Calculated properties

With r²SCAN+U, we obtain for NpBa2Cs2O6 (space group C2/m, no. 12) a cell volume per atom of 23.4 Å^3/atom.
Calculations on TlLiCsBr3 (space group P21/m, no. 11) with r²SCAN+rVV10 yield a cell volume per atom of 38.4 Å^3/atom.
With r²SCAN, we obtain for PdMoZrHf (space group F-43m, no. 216) a cell volume per atom of 18.1 Å^3/atom.
With r²SCAN+rVV10, we obtain for Al2SeSBr2 (space group Cm, no. 8) a cell volume per atom of 27.1 Å^3/atom.
With r²SCAN, we obtain for Sc4FeAg (space group C2/c) a cell volume per atom of 21.0 Å^3/atom.
With r²SCAN+U, we obtain for Cr4Cu3CeO12 (space group Im-3, no. 204) a cell volume per atom of 9.7 Å^3/atom.
Calculations on La2RuCuZn (space group P21/m) with r²SCAN yield a cell volume per atom of 22.7 Å^3/atom.
With r²SCAN, we obtain for Ga4Ir2Sr3 (space group C2/m, no. 12) a cell volume per atom of 23.7 Å^3/atom.
With r²SCAN, we obtain for IrLiCs2F6 (space group Fm-3m, no. 225) a cell volume per atom of 15.8 Å^3/atom.
With r²SCAN, we obtain for CaBeAsF (space group P4/nmm) a cell volume per atom of 15.5 Å^3/atom.
Calculations on Pd5BaP2 (space group Immm, no. 71) with r²SCAN yield a cell volume per atom of 17.9 Å^3/atom.
With r²SCAN, we obtain for Al5Si (space group Cmmm, no. 65) a cell volume per atom of 15.5 Å^3/atom.
Calculations on UAg3I2Cl6 (space group C2/m, no. 12) with r²SCAN+U yield a cell volume per atom of 30.5 Å^3/atom.
With r²SCAN+rVV10, we obtain for Sn2CrTl3Te6 (space group C2/m, no. 12) a cell volume per atom of 31.0 Å^3/atom.
As measured, HgZr (P4/mmm) has a volume of 20.65 Å³/atom (diffraction). Calculations on HgZr (space group P4/mmm, no. 123) with r²SCAN yield a cell volume per atom of 21.4 Å^3/atom.
Calculations on Tl5AtF8 (space group I-4) with r²SCAN yield a cell volume per atom of 21.5 Å^3/atom.
With r²SCAN+rVV10, we obtain for C12H15Cl2CoN4O (space group P-1, no. 2) a cell volume per atom of 10.0 Å^3/atom.
Calculations on TiNp3Tl3S8 (space group R-3m, no. 166) with r²SCAN+rVV10 yield a cell volume per atom of 27.0 Å^3/atom.
With r²SCAN+U, we obtain for Sr2CoScO5 (space group P21) a cell volume per atom of 13.4 Å^3/atom.
Calculations on La2CuGa3 (space group P-6m2) with r²SCAN yield a cell volume per atom of 23.3 Å^3/atom.
Calculations on MgYbRb2Sb2 (space group P-4m2, no. 115) with r²SCAN+rVV10 yield a cell volume per atom of 36.3 Å^3/atom.
With r²SCAN, we obtain for RuNiCaP2 (space group I-4m2, no. 119) a cell volume per atom of 15.0 Å^3/atom.
With r²SCAN, we obtain for ZnAg3Na3F8 (space group R-3m, no. 166) a cell volume per atom of 14.0 Å^3/atom.
With r²SCAN+rVV10, we obtain for In2PmNaI6 (space group R3, no. 146) a cell volume per atom of 42.4 Å^3/atom.
With r²SCAN, we obtain for ZnTiZrHf (space group P4mm, no. 99) a cell volume per atom of 19.2 Å^3/atom.
With r²SCAN+U+rVV10, we obtain for Cs3NaCr2Br9 (space group P-3m1) a cell volume per atom of 30.8 Å^3/atom.
With r²SCAN, we obtain for AlInNi2Co2Mn2 (space group P-4m2, no. 115) a cell volume per atom of 12.7 Å^3/atom.
Calculations on NaGeAsSe3 (space group P21/m, no. 11) with r²SCAN+rVV10 yield a cell volume per atom of 24.1 Å^3/atom.
With r²SCAN, we obtain for Ag2DyTbS4 (space group Cmm2, no. 35) a cell volume per atom of 21.9 Å^3/atom.
With r²SCAN, we obtain for PdLa4N2 (space group Cmcm, no. 63) a cell volume per atom of 22.9 Å^3/atom.
With r²SCAN, we obtain for ZrTb2Se5 (space group Pnma, no. 62) a cell volume per atom of 23.5 Å^3/atom.
With r²SCAN+U, we obtain for Ba2LaNpO6 (space group P21/c) a cell volume per atom of 17.5 Å^3/atom.